Computed values

[MACE-MPA-0 (machine-learned potential)] HfZrO4 (space group C2/m), neutral Zr vacancy, 36-atom cell, from the pure elements: E_f = 14.41 eV
[PBEsol] MnWSi2 (space group Amm2), (010) surface, 7.5 Å film (remark: doubtful): mean nearest-neighbour (NN) spacing = 2.356 Å, slab thickness between the outermost nuclei = 6.169 Å, closest atom–atom distance = 2.310 Å
[r2SCAN] CuAl2-type Zr2Fe(101), 4.2 Å thick: vacuum work function = 3.64 eV
[WC] rutile GeO2 (space group P42/mnm), (100) surface, 6.7 Å film: ionization potential = 8.46 eV
[HSE06@PBE] InGaS3(11-20) (space group No. 161), 9.5 Å thick: electron affinity = 5.16 eV
[HSE06@PBE] anatase HfO2 (space group I41/amd), (001) surface, 13.1 Å film: electron affinity = 1.70 eV [experimental value: HfO2 (phase not stated): electron affinity = 2.7 eV]
[PBE] Ga2AlP3 (space group No. 156), neutral antisite phosphorus on the aluminum sublattice (PAl) (site 2 of 2), 36-atom host supercell: theoretical maximum bandgap in the neighbourhood of the Fermi energy = 0.355 eV, theoretical electronic gap between occupied and empty levels = 0.161 eV
[r2SCAN+D3(BJ)] Sb4S3Se3 (space group Pmn21), sheet, 2 layers: mean nearest-neighbour (NN) spacing = 2.553 Å, z_max − z_min of the atomic positions = 11.12 Å, average interlayer spacing = 5.963 Å
[PBEsol] Ga3AlP3As (space group R3m): ΔHf = -0.41 eV atom⁻¹
[HSE06@PBE] GaSe (space group P-6m2): theoretical minimum direct band gap = 1.518 eV [experimental value: smallest direct gap = 2.13 eV (10 K, quoted from Cingolani 1988)]
[PBE] Na3AgLi4Se4 (space group P-43m): directionally averaged hole effective mass (harmonic mean) = 0.592 m_e, Voigt–Reuss–Hill shear modulus = 12.67 GPa, Young's modulus (Voigt–Reuss–Hill average) = 33.54 GPa, ω_max(Γ) of the simulation cell = 317.7 cm^-1, mixing enthalpy with respect to F-43m NaLiSe and F-43m AgLiSe = 6.402 meV per atom
[r2SCAN+rVV10] In4GaAsPSb3 (space group Cm) (remark: doubtful: it includes the strain energy of another functional's geometry): ΔHf = -0.24 eV atom⁻¹
[PBE+rVV10L] HfNiSi2 (space group No. 31): density of electronic states g(E) within roughly 0.4 eV on either side of the Fermi level = 0.307 states/eV per atom
[PBE] ordered Ge0.5Si0.5O2(110) (space group No. 109), 8.7 Å thick: mean nearest-neighbour (NN) spacing = 1.778 Å, slab thickness between the outermost nuclei = 8.452 Å, closest atom–atom distance = 1.714 Å
[LDA] TiAl4(100) (space group No. 12), 3.6 Å thick: theoretical E_gap = 0.00 eV
[PBE] Ni3Te2 (space group No. 11): unit-cell edge length a = 6.125 Å, cell length b = 3.820 Å, lattice parameter c = 7.577 Å, volumetric mass density = 8.082 g/cm³, mean nearest-neighbour (NN) spacing = 2.547 Å, β (conventional cell) = 91.43 degrees [experimental value: a = 7.538, b = 3.793, c = 6.088 Å (database entry of the structure in J. Alloys Compd. 376, on the paper's own axes)]